Calculated properties

When KFeO2 (Pbca) is measured, the ordered moment is 3.91 μB (for Fe, neutron powder diffraction). When orthorhombic KFeO$_2$ (#33) is calculated with DFT-PBE, the highest magnetic moment on any atom is 3.19 μB, the magnetization is 0.00 T and the energy by which FM order is favored over the best competing order is -654.9 meV per magnetic atom.

We ran r2SCAN, from the Fermi surface on ScWRe (Imma) and found that its mean plasma energy ħω_p is 5.05 eV.

We ran DFT-r2SCAN on Cs2Pt2B (I4/mmm) and found that its transport spin polarisation P$_t$ (negative for minority spin) is 0.0 %.

We ran DFT-r2SCAN on KLiBe2H6 (I4/mmm) and found that its cell volume per atom is 11 A^3/atom.